tetragonal Fe2Co3Pt3 (space group P4mm) by DFT (PBE) -> calculated electronic band gap 0.0 eV
AlAs, ε_[001] = +1.5%, uniaxial by GW (G₀W₀@PBE) -> calculated electronic band gap 2.0 eV [lab value: unstrained AlAs (cubic, F-43m): band gap = 2.16 eV (indirect)]
double perovskite Rb2AgSbCl6 by HSEsol -> calculated electronic band gap 2.1 eV
tetragonal MnO2 (space group P42nm), +3% biaxial strain in (001), no Poisson relaxation by DFT (PBE) -> calculated electronic band gap 0.4 eV [lab value: unstrained MnO2 (β, P42/mnm): band gap = 0.26 eV]
InSe, sheet by SCAN -> calculated electronic band gap 1.7 eV
trigonal In4TeSe2S (space group P3m1), ordered, space group P3m1, 25% unlike pairs by PBE+D3(BJ) -> calculated electronic band gap 0.3 eV
alpha-NaAlO2 (space group R-3m), ε_[1-100] = +1%, uniaxial by PBE0@PBE -> calculated electronic band gap 7.1 eV
monoclinic Sn2Ge2Se3Te (space group Pm) by rev-vdW-DF2 -> calculated electronic band gap 0.3 eV
monoclinic Sb4S3Se3 (space group P2/m), in the In4S3Se3 lattice by DFT (LDA) (remark: doubtful: the gap is so narrow that the bands may be crossed or inverted) -> calculated electronic band gap 0.1 eV [lab value: Sb4S3Se3 (alloy, Pnma): band gap = 1.33 eV (nanostructure, optical absorption)]
orthorhombic BaSrF4 (space group Pmn21), +3.6% [010]/[100] shear strain by HSE06@PBE -> calculated electronic band gap 8.9 eV
rhombohedral perovskite LaAlO3, ε_[11-20] = +2.25%, uniaxial by DFT (r2SCAN) -> calculated electronic band gap 4.1 eV [lab value: unstrained LaAlO3 (perovskite, R-3c): band gap = 5.6 eV]
cubic Ta6AgAl (space group Pm-3), +1.5% biaxial strain in (001), no Poisson relaxation by DFT (LDA) -> calculated electronic band gap 0.0 eV
hexagonal Mg2AsTe2 (space group P63/mmc), at 6 GPa by TPSS -> calculated electronic band gap 0.0 eV
tetragonal HfNiGe (space group P4/nmm) by DFT (PBEsol) -> calculated electronic band gap 0.0 eV
HfZrO4 (space group P-4m2) by HSE03 -> calculated electronic band gap 5.6 eV
orthorhombic PdPt2Se3 (space group Cmc21) by DFT (PBE) -> calculated electronic band gap 0.0 eV
TaMoS4 (space group P-6m2), at 6 GPa by DFT (PBE) -> calculated electronic band gap 0.0 eV
hexagonal Y2MnCoO6 (space group P-6m2), (11-20)-plane biaxial strain: +2% by hybrid DFT (HSE06) (remark: not the ground state) -> calculated electronic band gap 0.0 eV
HgSnSeTe (space group Ima2), on the lattice of CdSnSeTe by revTPSS -> calculated electronic band gap 0.0 eV
rhombohedral ScNbC2 (space group R-3m) by vdW-DF-C09 -> calculated electronic band gap 0.0 eV
beta-GaS (space group P63/mmc), (0001)-plane biaxial strain: -1.6% by PBE+D3(BJ) -> calculated electronic band gap 1.7 eV [lab value: unstrained GaS (2H beta layered hexagonal, P63/mmc): band gap = 2.58 eV (300 K, optical absorption)]
Cd3BeS3Se (space group R3m) by HSE06@PBE -> calculated electronic band gap 2.4 eV
monoclinic Ta3VO8 (space group P2/m) by HSEsol -> calculated electronic band gap 0.0 eV
La2ZnSnO6 (space group R-3) by DFT (LDA) -> calculated electronic band gap 3.2 eV